TlKRb$_{2}$Br$_{4}$ (P2/m); LDA; static dielectric constant: 7.0
ZnLuPO (R-3m); PBEsol (remark: doubtful); static dielectric constant: 18.8
α-zinc pyrovanadate; PBEsol; static dielectric constant: 9.9; vs experimental value: static permittivity = 9.67 (polycrystal, microwave dielectric measurement)
HZO (Pc), +1% (001) biaxial strain, out-of-plane dimension fixed; PBEsol; static dielectric constant: 25.9; vs experimental value: Hf0.5Zr0.5O2 (alloy, Pca21): static permittivity = 36 (10 nm film, 1 kHz, zero bias, oxygen-rich (10 s ozone dose), ferroelectric, small-signal capacitance)
zincblende zinc sulphide, -1% [001] uniaxial strain; r²SCAN+D4; static dielectric constant: 8.4; vs experimental value: unstrained ZnS (β, F-43m): static permittivity = 8.3
PtRbO$_{6}$Br (P312); r²SCAN+D3(BJ)-ATM; static dielectric constant: 7.8
Ag$_{2}$Y$_{2}$Se$_{3}$S (Cm); r²SCAN; static dielectric constant: 13.7
CaCsP (P4/nmm), +1% (001) biaxial strain; PBEsol; static dielectric constant: 13.3